Compound; Space group; System; Theory; Remark; Result; experimental value
Ge₂BiNbO₆; R3; fixed Sn₂BiNbO₆ cell; r2SCAN+rVV10; -; electron band mass 3.79 m_0; -
ZnNi₂Pd; P4/mmm; -; PBEsol+SOC; -; "electronic density of states near the Fermi level (within about 0.2 eV) 1.008 states/eV per atom; highest spin magnetic moment among all atomic sites 0.488 Bohr magnetons; maximum absolute m_orb over all atomic sites 0.035 Bohr magnetons"; -
MnZnSnAgSe₄; C2; 120° spiral magnetic order; HISS; -; net magnetic moment μ 0.00 μ_B/atom; -
KAsHf2O6; Amm2; -; r2SCAN; -; electron band mass 1.25 m_0; -
NiNa₂O₂; Immm; biaxially strained by -1.5% in the (100) plane; r2SCAN; -; V/N 11.8 Å^3/atom; unstrained NiNa2O2 (Cmc21): volume = 11.84 Å³/atom (diffraction)
C18H10Br2N2; P21/c; -; MVS; doubtful; electron band mass 3.82 m_0; -
Cu₇Ni₅; P3m1; +2.4% biaxial (0001) strain at constant perpendicular cell length; vdW-DF2; -; computed band gap 0.00 eV; -
Al₃Cu₄PtNi₂; P3m1; at 16 GPa; PBEsol; -; computed band gap 0.00 eV; -
Sb₂SeO₆; Ccce; -; SevenNet-l3i5 (machine-learned potential); -; V/N 13.4 Å^3/atom; -
CoV₁₅; Cmmm; -; HSEsol; -; electronic density of states near the Fermi level (within about 0.4 eV) 1.052 states/eV per atom; -
RhScBaO₆; P-31c; biaxially strained by -1% in the (0001) plane; r2SCAN; -; "highest spin magnetic moment among all atomic sites 1.034 Bohr magnetons; strain-induced change in total energy 1.826 meV atom⁻¹; mean in-plane stress σ∥ (positive = tensile) -1.689 GPa"; -
FeS₆F₂; P-1; AFM stacking of FM (001) layers; MS0; -; highest spin magnetic moment among all atomic sites 3.615 Bohr magnetons; -
tetragonal TiCaO₃; -; -; rigid-ion Morse (force field); without LO-TO splitting; ω_max(Γ) 899 cm^-1; -
In3AsSb2; Cm; -; PBEsol; -; mean first-shell distance ⟨R⟩ for the In site 3.122 Å; -
SbInF₆; R-3; -; sX-LDA; doubtful: it relaxed to a cell whose proportions differ from the given one's by over 8%; electron band mass 0.50 m_0; -
Ca3GeO5; P-43m; -1.5% biaxial strain in the (001) plane; SevenNet-l3i5+D3(BJ) (machine-learned potential); -; "strain-induced change in total energy 1.865 meV atom⁻¹; mean in-plane stress σ∥ (positive = tensile) -1.412 GPa"; -